Computed values

According to PBEsol, AlGa2N3 (space group P3m1) (P3m1 configuration, 17% heteroatomic pairs) has an energy relative to the P3m1 ordering with 33% unlike pairs of -1.013 meV/atom.
At the PBE level, In6AgAu (space group R-3m) shows a formation enthalpy of 0.00 eV per atom.
According to PBEsol, In4NSb3 (space group P-4m2) has an average volume per atom of 28.7 Å³/atom.
According to MACE-MPA-0 (machine-learned potential), RhIr3O8 (space group Cmmm) (+2.25% shear strain between [001] and [010]) has a strain energy of 1.658 meV/atom and a shearing stress of 2.134 GPa.
According to PBEsol, La5N4P (space group C2/m) has an electronic density of states near the Fermi level (within about 0.2 eV) of 0.111 states/eV per atom.
According to PBEsol, VNb4ZrN6 (space group P3m1) (under 4 GPa) has an electronic density of states near the Fermi level (within about 0.4 eV) of 0.521 states/eV per atom.
According to LDA (VWN), Co2Ru3 (space group P-3m1) has a theoretical electronic band gap of 0.00 eV.
According to PBE+SOC, L12 PtPd3 has an electronic density of states near the Fermi level (within about 0.2 eV) of 1.745 states/eV per atom.
According to PBE, BaCsSb4 (space group Pm) (-0.5% isotropic strain within the (100) plane) has a cell parameter a of 5.506 Å, a b of 4.295 Å, a cell length c of 10.54 Å, a theoretical density of 5.127 g/cm³, an average nearest-neighbor distance ⟨dNN⟩ of 3.166 Å and a minimum distance from Ba to its nearest neighbors of 3.503 Å.
At the PBE+D3(BJ) level, Pb4ICl7 (space group Pm) shows an average volume per atom of 27.1 Å³/atom.
According to WC, WMnO4 (space group Cmmm) (ferromagnetic configuration) has a net magnetization of 0.68 μB per atom.
According to r2SCAN, NiCoLa2O6 (space group R-3) has a net magnetization of 0.30 μB per atom.
At the PBEsol level, Mo2VGeSi5 (space group Cm) shows an electronic density of states near the Fermi level (within about 0.2 eV) of 0.347 states/eV per atom.
According to SevenNet-0+D3(BJ) (machine-learned potential), a 2D sheet of MoSe2 (remark: without LO-TO splitting) has a maximum zone-center phonon frequency (no LO-TO splitting) of 338 cm-1.
According to PBE+D3(BJ), a sheet of Sb4S3Te3 (+2% biaxial strain in its plane) has an electron effective mass of 0.15 m_e.
According to r2SCAN, Al4Ga4N7As (space group Pm) has an electronic density of states near the Fermi level (within about 0.4 eV) of 0.047 states/eV per atom.
According to PET-OMat-S+D3(BJ) (machine-learned potential), wurtzite ZnS (space group P63mc) (remark: without LO-TO splitting) has a maximum zone-center phonon frequency (no LO-TO splitting) of 336 cm-1. As measured, ZnS (F-43m) has a highest zone-centre phonon of 278 cm⁻¹ (at 16 K, by Raman scattering).
At the PBEsol level, Zr2SnHfO6Te2 (space group Fmm2) (remark: doubtful) shows an electronic density of states near the Fermi level (within about 0.4 eV) of 0.143 states/eV per atom.
At the PBE level, Zn3MgSe4 (space group Pm-3m) shows a theoretical density of 5.623 g/cm³, an average nearest-neighbor distance ⟨dNN⟩ of 2.705 Å, a cell parameter a of 5.410 Å and a mean distance d_avg of the 6 nearest atoms from the Se site of 2.705 Å.
At the SevenNet-0 (machine-learned potential) level, MnFe2Pt (space group P3m1) shows an elastic stiffness c44 of 32.09 GPa, a Poisson's ratio from the Hill-averaged bulk and shear moduli of 0.344, a longitudinal sound velocity vl (polycrystalline) of 4.306 km s⁻¹, a polycrystalline shear wave velocity of 2.099 km s⁻¹ and a θD^el of 299.7 K.
According to PBEsol, half-Heusler SnPdHf (space group F-43m) (remark: doubtful) has an average high-frequency dielectric constant of 18.79 and a long-wavelength index of refraction (isotropic average) of 4.335.
At the mBJ level, SnGeO2 (space group P4mm) shows an electron effective mass of 0.29 m_e.
According to RPBE, Sn4Li9 (space group P63/mmc) has an electronic density of states near the Fermi level (within about 0.4 eV) of 0.236 states/eV per atom.
According to PBE+D3(BJ), SnNbS4 (space group C2/m) (+1.6% isotropic strain within the (100) plane) has a d_max from S to its first coordination shell of 2.659 Å and an εzz (z normal to the (100) plane) of -1.392 %.
According to r2SCAN, a 2D sheet of GeSSe (both in-plane lattice constants changed by -1.6%) (remark: doubtful) has an ionisation energy of 5.75 eV.
At the PBE level, CoSc3BC3 (space group Cm) (-1.5% [100] uniaxial strain) shows a cell parameter a of 12.80 Å, a b of 3.422 Å, a cell length c of 4.438 Å, a theoretical density of 4.352 g/cm³, an average nearest-neighbor distance ⟨dNN⟩ of 1.882 Å and a minimum distance from Co to its nearest neighbors of 2.089 Å.
According to PBE, Cr3Te4 (space group C2/m) (-2% biaxial strain in the (010) plane) has a d_max from Te to its first coordination shell of 2.843 Å and an εzz (z normal to the (010) plane) of 1.587 %.
At the PBE level, Fe4Co3Ni (space group P4/mmm) shows a net magnetization of 2.14 μB per atom.
According to PBEsol, Ga2Y3N5 (space group C2/m) has a theoretical density of 6.139 g/cm³, an average nearest-neighbor distance ⟨dNN⟩ of 2.098 Å, a cell parameter a of 10.14 Å, a b of 4.762 Å, a cell length c of 6.893 Å and a lattice parameter β (conventional cell) of 129.3 °.
At the GW (G0W0@PBE) level, CuAu-ordered InGaP2 (space group P-4m2) (under 1.5 GPa) shows a theoretical minimum direct energy gap of 1.735 eV. As measured, Ga0.5In0.5P (alloy, F-43m) at ambient pressure has a band gap of 1.85 eV (direct).
According to MACE-MPA-0 (machine-learned potential), InBAsSb (space group Pmm2) has an average volume per atom of 22.8 Å³/atom.
At the PBE level, TaMoC2 (space group P4/mmm) (-1% uniaxial strain along [110]) shows an average volume per atom of 10.8 Å³/atom.